First-principles data

According to HSE, rhombohedral InHfTe2 [R-3m] has a theoretical VBM–CBM gap of 0.00 eV. According to HSE, Sc3Ti3In2 [Amm2] has a theoretical VBM–CBM gap of 0.00 eV. At the r²SCAN+D3(BJ) level, tetragonal B7NSb6 [I-4m2] shows a theoretical VBM–CBM gap of 0.00 eV. According to HSE, monoclinic In4GeO8 [C2/m] has a theoretical VBM–CBM gap of 2.73 eV. At the GGA-PBEsol level, tetragonal In2Ta [P4/mmm] shows a theoretical VBM–CBM gap of 0.00 eV. At the HSE level, rhombohedral Ga5InB2Sb8 [R3m] (-1% uniaxial strain along [11-20]) shows a theoretical VBM–CBM gap of 0.00 eV. At the r²SCAN+D3(BJ) level, monoclinic CuAuRb2Se2 [C2/m] (+2% uniaxial strain along [100]) shows a theoretical VBM–CBM gap of 1.65 eV. According to DD-RSH-CAM, monoclinic Al2Ga2NP3 [C2] has a theoretical VBM–CBM gap of 1.79 eV. According to evGW@r²SCAN, Zn2SnGeP4 [I-4] has a theoretical VBM–CBM gap of 2.12 eV. At the OFR2 level, cubic Cu2ScMg [Fm-3m] shows a theoretical VBM–CBM gap of 0.00 eV. At the GGA-PBEsol level, Ba4SeTe3 [Pmmm] (-2.4% biaxial strain in the (001) plane, other dimensions held) shows a theoretical VBM–CBM gap of 1.34 eV. According to revM11, triclinic HgAg2Br2I2 [P1] (+1.5% biaxial strain in the (010) plane) has a theoretical VBM–CBM gap of 6.69 eV. According to DD-PBE0, orthorhombic gallium monoxide [Immm] (+1.5% biaxial strain in the (001) plane) has a theoretical VBM–CBM gap of 3.19 eV. According to HSE, zincblende magnesium selenide (+1.6% biaxial strain in the (001) plane) has a theoretical VBM–CBM gap of 3.53 eV. Measurements on unstrained MgSe (zinc blende, F-43m) find a band gap of 4.05 eV (300 K). At the MGGAC level, Ba2SrMnReO8 [R3m] shows a theoretical VBM–CBM gap of 0.00 eV. According to r²SCAN, rhombohedral Ag6SrF8 [R-3] (-1.5% uniaxial strain along [1-100]) (remark: doubtful: the cell may not be fully relaxed) has a theoretical VBM–CBM gap of 1.16 eV. At the HSE level, orthorhombic PdSr3Ba2 [Immm] (-1.6% biaxial strain in the (001) plane) shows a theoretical VBM–CBM gap of 0.00 eV. According to HSE, monoclinic Na2KPO3S [Cm] (-1.5% biaxial strain in the (001) plane, other dimensions held) has a theoretical VBM–CBM gap of 5.57 eV. According to HSE, monoclinic BiAlGaSb [Cc] has a theoretical VBM–CBM gap of 0.43 eV. According to evGW@r²SCAN, alpha-platinum dioxide [P63mc] (-2% biaxial strain in the (0001) plane) has a theoretical VBM–CBM gap of 3.51 eV. In experiments on PtO2 (P-3m1), the band gap is 1.8 eV (nanostructure, quoted from Jin et al.). At the r²SCAN level, rhombohedral SrGeCl [R-3m] shows a theoretical VBM–CBM gap of 0.00 eV. At the HSE03+SOC level, monoclinic ZrHfCa2SbP3 [Pm] (+1% biaxial strain in the (001) plane) shows a theoretical VBM–CBM gap of 0.00 eV. According to GGA-PBEsol, Al2NP [Pmn21] (+3% biaxial strain in the (001) plane) (remark: doubtful: the gap is so narrow that the bands may be crossed or inverted) has a theoretical VBM–CBM gap of 0.08 eV. According to mBEEF, tetragonal CdNiYSi2 [I-4m2] (on the lattice of YNiZnSi2) has a theoretical VBM–CBM gap of 0.00 eV. At the SG4 level, tetragonal Al5PtTi [P4/mmm] shows a theoretical VBM–CBM gap of 0.00 eV. According to HSEsol, orthorhombic Ga3PAsSb [Imm2] has a theoretical VBM–CBM gap of 1.02 eV. At the RS-DDH level, trigonal IrCsSe2 [P-3m1] shows a theoretical VBM–CBM gap of 1.83 eV. At the LMBJ level, Ga2AlP3 [I-4m2] (at 1.5 GPa) shows a theoretical VBM–CBM gap of 2.36 eV. According to r²SCAN+rVV10, monoclinic MoWTeS2Se [Pm] has a theoretical VBM–CBM gap of 0.91 eV. According to HSEsol, monoclinic Pt5Rh [C2/m] has a theoretical VBM–CBM gap of 0.00 eV. According to GGA-PBEsol, Ca2OsO6 [P-3] (remark: doubtful: two programs disagree under PBEsol) has a theoretical VBM–CBM gap of 1.08 eV. According to HSE, cubic AgFr2AsCl6 [Fm-3m] (+1.2% biaxial strain in the (001) plane) has a theoretical VBM–CBM gap of 2.12 eV.